When cubic intermetallic Rh$_{3}$Ir (space group Pm$\bar{3}$m, No. 221) (-1.5% axial strain in the [001] direction) is calculated with PET-OMat-S (machine-learned potential) (remark: without LO-TO splitting), the highest phonon wavenumber at q = 0 (without LO–TO splitting) is 222 cm⁻¹.

We ran r2SCAN on rhombohedral GaGeBi (space group R$\bar{3}$m, No. 166) (remark: without LO-TO splitting) and found that its highest phonon wavenumber at q = 0 (without LO–TO splitting) is 241 cm⁻¹.

When chalcopyrite AgGaTe$_{2}$ (under biaxial strain of -3% in the (110) plane) is calculated with HSE06 (remark: without LO-TO splitting), the highest phonon wavenumber at q = 0 (without LO–TO splitting) is 216 cm⁻¹.

When rhombohedral Cu$_{3}$AsSe$_{3}$S (space group R3m, No. 160) (under an applied pressure of 2 GPa) is calculated with PET-MAD-S 1.6 (machine-learned potential) (remark: without LO-TO splitting), the highest phonon wavenumber at q = 0 (without LO–TO splitting) is 308 cm⁻¹.

We ran PBEsol on rhombohedral Na$_{2}$LaO$_{6}$I (space group R$\bar{3}$, No. 148) (under biaxial strain of +1% in the (11$\bar{2}$0) plane) (remark: without LO-TO splitting) and found that its highest phonon wavenumber at q = 0 (without LO–TO splitting) is 724 cm⁻¹.

We ran r2SCAN on Be3Zn2SeTe4 (space group R3m) (-1.5% uniaxial strain along [11-20]) (remark: without LO-TO splitting) and found that its highest phonon wavenumber at q = 0 (without LO–TO splitting) is 520 cm⁻¹.

When tetragonal ordered SrMg$_{0.5}$Zn$_{0.5}$ (space group P4/mmm, No. 123) (+2.25% shear, axes [100] and [001]) is calculated with r2SCAN (remark: without LO-TO splitting), the highest phonon wavenumber at q = 0 (without LO–TO splitting) is 168 cm⁻¹.

We ran r2SCAN on orthorhombic ordered Sr$_{0.5}$Ca$_{0.5}$IrFeSn$_{2}$ (space group C222, No. 21) (remark: not the ground state; without LO-TO splitting) and found that its highest phonon wavenumber at q = 0 (without LO–TO splitting) is 232 cm⁻¹.

We ran HISS on monoclinic LiC$_{2}$O$_{2}$ (space group C2/m, No. 12) (under biaxial strain of -1% in the (010) plane) (remark: without LO-TO splitting) and found that its highest phonon wavenumber at q = 0 (without LO–TO splitting) is 1967 cm⁻¹.

We ran PET-OMAD-S (machine-learned potential) on orthorhombic intermetallic Pt$_{2}$CuAl (space group Cmmm, No. 65) (remark: without LO-TO splitting) and found that its highest phonon wavenumber at q = 0 (without LO–TO splitting) is 272 cm⁻¹.

We ran HISS on tetragonal intermetallic CaMgAu$_{2}$ (space group P4/mmm, No. 123) (+1.2% shear, axes [100] and [001]) (remark: without LO-TO splitting) and found that its highest phonon wavenumber at q = 0 (without LO–TO splitting) is 232 cm⁻¹.

When Cs2TiBr5I (space group I4mm) is calculated with PBEsol (remark: without LO-TO splitting), the highest phonon wavenumber at q = 0 (without LO–TO splitting) is 251 cm⁻¹.

When orthorhombic ordered Mg$_{0.25}$Cd$_{0.75}$Se (space group Pmm2, No. 25) is calculated with r2SCAN (remark: without LO-TO splitting), the highest phonon wavenumber at q = 0 (without LO–TO splitting) is 282 cm⁻¹.

When trigonal intermetallic Pd$_{2}$Cd$_{3}$ (space group P$\bar{3}$m1, No. 164) is calculated with HSE03 (remark: without LO-TO splitting), the highest phonon wavenumber at q = 0 (without LO–TO splitting) is 173 cm⁻¹.

We ran r2SCAN on rhombohedral ordered TiPtGe$_{0.5}$Si$_{0.5}$ (space group R3m, No. 160) (under biaxial strain of -1% in the (0001) plane) (remark: without LO-TO splitting) and found that its highest phonon wavenumber at q = 0 (without LO–TO splitting) is 337 cm⁻¹.

We ran MACE-MPA-0 (machine-learned potential) on tetragonal lanthanum nickel palladium arsenide LaNiPdAs$_{2}$ (space group I$\bar{4}$m2, No. 119) (under biaxial strain of +1.5% in the (110) plane) (remark: without LO-TO splitting) and found that its highest phonon wavenumber at q = 0 (without LO–TO splitting) is 207 cm⁻¹.

We ran r2SCAN on baddeleyite TiO$_{2}$ (remark: without LO-TO splitting) and found that its highest phonon wavenumber at q = 0 (without LO–TO splitting) is 795 cm⁻¹. In experiments on TiO2 (rutile, P42/mnm), the highest zone-centre phonon is 826 cm⁻¹ (single crystal, B2g mode).

We ran r2SCAN on orthorhombic ordered Mg$_{0.5}$Cd$_{0.5}$O (space group Pmmn, No. 59) (remark: without LO-TO splitting) and found that its highest phonon wavenumber at q = 0 (without LO–TO splitting) is 526 cm⁻¹.

We ran PBEsol on tetragonal gadolinium vanadium oxide GdVO$_{4}$ (space group P4/nbm, No. 125) (-3% axial strain in the [110] direction) (remark: without LO-TO splitting) and found that its highest phonon wavenumber at q = 0 (without LO–TO splitting) is 803 cm⁻¹. Experimentally, unstrained GdVO4 (I41/a) has a highest zone-centre phonon of 830 cm⁻¹ (Raman).

We ran r2SCAN on tetragonal intermetallic Mg$_{2}$LaZn$_{2}$ (space group I4/mmm, No. 139) (under biaxial strain of -3% in the (110) plane) (remark: without LO-TO splitting) and found that its highest phonon wavenumber at q = 0 (without LO–TO splitting) is 299 cm⁻¹.

We ran PBEsol on Cd2OS (space group P3m1) (at 1.5 GPa) (remark: without LO-TO splitting) and found that its highest phonon wavenumber at q = 0 (without LO–TO splitting) is 421 cm⁻¹.

When tetragonal intermetallic CrCoNi$_{2}$ (space group P4/mmm, No. 123) (constrained to the CrCoPt$_{2}$ lattice) is calculated with MACE-MPA-0 (machine-learned potential) (remark: without LO-TO splitting), the highest phonon wavenumber at q = 0 (without LO–TO splitting) is 165 cm⁻¹.

When tetragonal Sr$_{2}$GeTe$_{2}$F$_{2}$ (space group P$\bar{4}$m2, No. 115) is calculated with HSE06 (remark: without LO-TO splitting), the highest phonon wavenumber at q = 0 (without LO–TO splitting) is 266 cm⁻¹.

When delafossite LaCuO$_{2}$ (+3% axial strain in the [11$\bar{2}$0] direction) is calculated with HSE06 (remark: without LO-TO splitting), the highest phonon wavenumber at q = 0 (without LO–TO splitting) is 641 cm⁻¹. In the lab, unstrained LaCuO2 (3-layer polytype, R-3m) shows a highest zone-centre phonon of 652 cm⁻¹ (powder, Raman).

When TiGe (space group Immm) is calculated with PBEsol (remark: without LO-TO splitting), the highest phonon wavenumber at q = 0 (without LO–TO splitting) is 304 cm⁻¹.

We ran PET-MAD-S 1.6 (machine-learned potential) on orthorhombic intermetallic Ta$_{3}$Nb$_{2}$W (space group Cmmm, No. 65) (remark: without LO-TO splitting) and found that its highest phonon wavenumber at q = 0 (without LO–TO splitting) is 177 cm⁻¹.

When hexagonal intermetallic MgSn$_{5}$ (space group P$\bar{6}$2m, No. 189) (+2.25% axial strain in the [0001] direction) is calculated with PET-MAD-S 1.6 (machine-learned potential) (remark: without LO-TO splitting), the highest phonon wavenumber at q = 0 (without LO–TO splitting) is 147 cm⁻¹.

We ran PBEsol on NiSi2 (space group Fm-3m) (+2% biaxial strain in the (001) plane) (remark: without LO-TO splitting) and found that its highest phonon wavenumber at q = 0 (without LO–TO splitting) is 360 cm⁻¹.

When HfSnO (space group P3m1) is calculated with HSE06 (remark: without LO-TO splitting), the highest phonon wavenumber at q = 0 (without LO–TO splitting) is 420 cm⁻¹.

We ran PET-OMat-S (machine-learned potential) on tetragonal intermetallic YAg$_{2}$Zn$_{2}$ (space group I4/mmm, No. 139) (+2.4% biaxial strain parallel to (110), zero out-of-plane strain) (remark: without LO-TO splitting) and found that its highest phonon wavenumber at q = 0 (without LO–TO splitting) is 200 cm⁻¹.

When monoclinic C$_{6}$Br$_{4}$O$_{6}$Ru$_{2}$ (space group C2/m, No. 12) (under an applied pressure of 1 GPa) is calculated with rVV10 (remark: without LO-TO splitting), the highest phonon wavenumber at q = 0 (without LO–TO splitting) is 2088 cm⁻¹.

We ran PBEsol on trigonal lead cadmium tin sulfide PbCdSnS$_{3}$ (space group P3m1, No. 156) (remark: without LO-TO splitting) and found that its highest phonon wavenumber at q = 0 (without LO–TO splitting) is 242 cm⁻¹.